Calculated properties

According to r2SCAN+D3(BJ), Ta2Se (P4/nmm, #129) has an average volume per atom of 18.7 Å³ per atom. When it is measured, the volume is 18.67 Å³/atom (diffraction).